DFT results

r²SCAN predicts that Mo₂CuO₇ in P2/c has a bulk elastic modulus of 34 GPa.

r2SCAN+rVV10 predicts that Bi₄Cu₃La₃ in I-43d has a bulk elastic modulus of 71 GPa.

r²SCAN predicts that Y3U2Ru4 in C2/m has a bulk elastic modulus of 105 GPa.

r2SCAN+rVV10 gives MoW₁₁O₃₆ in P1 a bulk elastic modulus of 51 GPa.

r2SCAN+rVV10 gives W₁₇TiSe₃₆ in P-6m2 a bulk elastic modulus of 53 GPa.

r²SCAN gives B2 AlY a bulk elastic modulus of 66 GPa.

r²SCAN predicts that ZnRhTm in Pnma has a bulk elastic modulus of 117 GPa.

r²SCAN predicts that ZrDySb in I4/mmm has a bulk elastic modulus of 81 GPa.

r²SCAN gives Zn₃Sr₂ in Immm a bulk elastic modulus of 32 GPa.

r2SCAN+rVV10 predicts that rhombohedral perovskite lanthanum aluminium oxide has a bulk elastic modulus of 206 GPa. When it is measured, the bulk modulus is 177 GPa (rhombohedral perovskite, XRD).

r²SCAN predicts that dolomite calcium magnesium dicarbonate has a bulk elastic modulus of 99 GPa. Experiment gives it a bulk modulus of 94.1 GPa (dolomite, single crystal, high-pressure single-crystal X-ray diffraction).

r2SCAN+rVV10 predicts that SrSi7N10 in Pc has a bulk elastic modulus of 166 GPa.

r2SCAN+rVV10 gives In₃₂CuAs₇P₂₄ in Cmm2 a bulk elastic modulus of 65 GPa.

r²SCAN gives Tl₂Hf₅C₃ in R-3m a bulk elastic modulus of 150 GPa.

r2SCAN+rVV10 gives CuRbTe₃ in P2₁/c a bulk elastic modulus of 19 GPa.

r²SCAN predicts that Hf₂Ge in I4/mcm has a bulk elastic modulus of 141 GPa.

r²SCAN predicts that VRu4Si3 in Im-3m has a bulk elastic modulus of 284 GPa.

r²SCAN gives PtCa₂Si in P2₁/m a bulk elastic modulus of 55 GPa.

r²SCAN predicts that Zr₁₆SiAs₁₅ in Im-3m has a bulk elastic modulus of 125 GPa.

r²SCAN predicts that CaNaSi₄ in R3m has a bulk elastic modulus of 52 GPa.

r²SCAN gives chalcopyrite cadmium tin diphosphide a bulk elastic modulus of 65 GPa.

r2SCAN+U gives Mo₉O₂₆ in P2/c a bulk elastic modulus of 99 GPa.

r²SCAN gives Cu₃Ac in P6₃/mmc a bulk elastic modulus of 67 GPa.

r²SCAN predicts that Ca3Pt2Zn in Pnma has a bulk elastic modulus of 51 GPa.